formula & space group & system & method & remark & result & experimental value \\
\hline
Pb2BiVO6 & P4/mmm & - & DFT-PBEsol & not the ground state & V/N 14.0 Å^3/atom & Pb2BiVO6 (Pc): volume 16.36 Å³/atom (diffraction) \\
GeSn$_{2}$N$_{4}$ & P2$_{1}$/m, No. 11 & - & DFT-r2SCAN & - & m$_{e}$* 0.15 mₑ & - \\
LiAg$_{3}$Cl$_{4}$ & P$\bar{4}$3m, No. 215 & under biaxial strain of -3% in the (001) plane, other dimensions fixed & GFN1-xTB (tight binding) & - & energy difference ΔE with respect to the unstrained lattice 11.52 meV atom⁻¹; direction-averaged in-plane stress σ$_{ip}$ (positive for tension) -2.680 GPa & - \\
TiCoCu2 & P4mm & +0.5% biaxial strain in the (001) plane & DFT-PBEsol & - & unit cell dimension a 3.053 Å; lattice parameter c 5.226 Å; volumetric mass density 7.973 g/cc; mean NN distance 2.456 Å; d$_{min}$(Cu–first shell) 2.459 Å; distance from Cu to its farthest first-shell neighbor 3.053 Å & - \\
Ti$_{4}$Cr$_{2}$AlSn$_{4}$ & Immm, No. 71 & - & DFT-PBE & - & V/N 18.6 Å^3/atom & - \\
NbZrO$_{4}$ & P4/mmm, No. 123 & - & DFT-PBEsol & - & D(E) averaged from about 0.2 eV below to about 0.2 eV above E$_{F}$ 0.717 states/eV per atom & - \\
SrZrBi$_{2}$ & R$\bar{3}$m, No. 166 & - & DFT-PBE & - & V/N 33.1 Å^3/atom & - \\
AuBiS$_{2}$ & P3m1, No. 156 & - & DFT-PBE & - & D(E) averaged from about 0.2 eV below to about 0.2 eV above E$_{F}$ 0.249 states/eV per atom; average band velocity magnitude at E$_{F}$ 4.180 10⁵ m/s & - \\
La$_{2}$WS$_{6}$ & R$\bar{3}$, No. 148 & under 3 GPa pressure & optB88-vdW & doubtful & D(E) averaged from about 0.2 eV below to about 0.2 eV above E$_{F}$ 0.176 states/eV per atom & - \\
zinc-blende ZnS & F$\bar{4}$3m, No. 216 & - & PET-OMat-S (machine-learned potential) & - & heat of formation -0.82 eV/atom & formation enthalpy -205.98 kJ/mol (298 K, more stable of two crystalline forms) \\
Ta$_{2}$SiGe & Pmmm, No. 47 & under 1.5 GPa pressure & DFT-PBE & - & D(E) averaged from about 0.2 eV below to about 0.2 eV above E$_{F}$ 0.425 states/eV per atom; average band velocity magnitude at E$_{F}$ 7.793 10⁵ m/s & - \\
CuPt-ordered InAlP$_{2}$ & R3m, No. 160 & - & PET-MAD-S 1.6 (machine-learned potential) & - & energy difference ΔE with respect to the P3m1 arrangement having 17% dissimilar-atom pairs -0.377 meV atom⁻¹ & - \\
Li3V6O13 & C2/m & - & PBE+U & - & V/N 11.1 Å^3/atom & volume 10.53 Å³/atom (295 K, diffraction) \\
Cd$_{2}$MnSiO$_{6}$ & Fm$\bar{3}$m, No. 225 & - & DFT-r2SCAN & not the ground state & magnetic moment per atom 0.30 Bohr magnetons per atom & - \\
Ta$_{2}$NbCN$_{2}$ & P3m1, No. 156 & - & DFT-r2SCAN & - & D(E) averaged from about 0.2 eV below to about 0.2 eV above E$_{F}$ 0.394 states/eV per atom & - \\
magnesium phosphide & P$\bar{3}$m1, No. 164 & - & DFT-PBEsol & - & m$_{e}$* 0.33 mₑ & - \\
cadmium sulfide & F$\bar{4}$3m, No. 216 & at the lattice parameters of CdSe & PW91 & - & Voigt–Reuss–Hill shear modulus 18.50 GPa; VRH-averaged elastic modulus E 45.67 GPa; elastic stiffness coefficient c$_{11}$ 45.31 GPa; elastic stiffness coefficient c$_{12}$ 20.32 GPa; elastic stiffness coefficient c$_{44}$ 24.07 GPa & unstrained CdS (hexagonal, P63mc): shear modulus 15 GPa (293 K, polycrystal average from single-crystal data), Young's modulus 42 GPa (293 K, polycrystal average from single-crystal data) \\
GaScO3 & Cm & +3.6% shear strain between [001] and [010] & DFT-PBEsol & - & m$_{e}$* 0.41 mₑ & - \\
B2 LuAu & - & +1% isotropic strain within the (001) plane & DFT-r2SCAN & - & volumetric mass density 14.26 g/cc; mean NN distance 3.042 Å; d$_{min}$(Lu–first shell) 3.042 Å; distance from Lu to its farthest first-shell neighbor 3.042 Å & - \\
B$_{4}$Ge & R$\bar{3}$m, No. 166 & - & DFT-PBEsol & - & heat of formation 0.29 eV/atom & - \\
h-boron nitride & - & - & DFT (LDA) & - & computed electronic band gap 3.41 eV & band gap 5.97 eV (h-BN, approximate) \\
In$_{2}$Ga$_{3}$AlP$_{6}$ & Cm, No. 8 & -1.5% uniaxial deformation along [010] & GFN1-xTB (tight binding) & - & V/N 23.1 Å^3/atom & - \\
cubic rubidium tantalate & - & - & DFT (LDA) & - & heat of formation -2.95 eV/atom & - \\
wurtzite indium nitride & P6$_{3}$mc, No. 186 & - & PET-MAD-S 1.6+D3(BJ) (machine-learned potential) & without LO-TO splitting & highest optical phonon frequency at Γ 578 cm⁻¹ & InN (F-43m): highest zone-centre phonon 457 cm⁻¹ (film, Raman scattering) \\